hexagonal ordered AlSe0.5S0.5 [P-6m2] (in the Ga2SeS lattice) was studied in HSE06@PBE, where its calculated lowest direct band-gap energy E_dir equals 2.922 eV.
ScNbO4 [P-4m2] (at 5 GPa) was studied in LAK, where its calculated lowest direct band-gap energy E_dir equals 2.567 eV. When ScNbO4 (P2/c) is measured, the optical gap is 4.8 eV (from a fit with excitons, not a Tauc plot, at room temperature, by diffuse reflectance, on a powder).
rhombohedral AlGaO3 [R3m] was studied in DFT (r2SCAN), where its calculated lowest direct band-gap energy E_dir equals 3.681 eV. In the lab, AlGaO3 (alloy, R-3c) shows a band gap of 6.45 eV (film, XPS energy-loss onset).
Within HSE06@PBE, tetragonal CdPbGeS4 [I-4] (under biaxial strain of +2.4% in the (001) plane) is found to have a calculated lowest direct band-gap energy E_dir of 3.047 eV.
tetragonal cesium lead iodide dibromide (CsPbIBr2) [P4/mmm] was studied in r2SCAN+D3(BJ), where its calculated lowest direct band-gap energy E_dir equals 1.727 eV.
Within DFT (PBEsol), rutile nickel difluoride (under biaxial strain of +2.4% in the (001) plane) is found to have a calculated lowest direct band-gap energy E_dir of 1.069 eV. In the lab, unstrained NiF2 (P42/mnm) shows a band gap of 9.0 eV.
trigonal MgBaK2P2O8 [P-3m1] (under biaxial strain of -0.5% in the (0001) plane) was studied in DFT (PBEsol), where its calculated lowest direct band-gap energy E_dir equals 5.597 eV.
cubic perovskite potassium niobium oxide was studied in GW (G₀W₀@PBE), where its calculated lowest direct band-gap energy E_dir equals 3.199 eV.
Within HSE06@PBE, monoclinic GeSiN2O [Cm] (uniaxially strained by +2.4% along [001], zero transverse strain) is found to have a calculated lowest direct band-gap energy E_dir of 4.943 eV.
Within WC, HfSiO4 [Cmmm] is found to have a calculated lowest direct band-gap energy E_dir of 1.810 eV.
Within DFT (PBEsol), triclinic ordered Hf0.25Zr0.75O2 [P1] is found to have a calculated lowest direct band-gap energy E_dir of 3.692 eV.
Within hybrid DFT (HSE06), γ-MgH2 [Pbcn] (+2% biaxial strain in the (001) plane) is found to have a calculated lowest direct band-gap energy E_dir of 4.789 eV.
trigonal elemental selenium was studied in DFT (PBE), where its calculated lowest direct band-gap energy E_dir equals 1.218 eV. As measured, it has a smallest direct gap of 1.95 eV (at an unstated temperature).
rhombohedral GaInO3 [R32] was studied in HSE06@PBE, where its calculated lowest direct band-gap energy E_dir equals 3.357 eV. As measured, GaInO3 (β-Ga2O3 type, C2/m) has a band gap of 3.3 eV (approximate).
Within GW (G₀W₀@PBE), cubic titania (TiO2) [Fd-3m] (+2.25% biaxial strain parallel to (001), zero out-of-plane strain) is found to have a calculated lowest direct band-gap energy E_dir of 5.373 eV. When unstrained TiO2 (anatase, I41/amd) is measured, the smallest direct gap is 3.5 eV.
monoclinic SnSSe [Cc] was studied in rSCAN, where its calculated lowest direct band-gap energy E_dir equals 1.465 eV.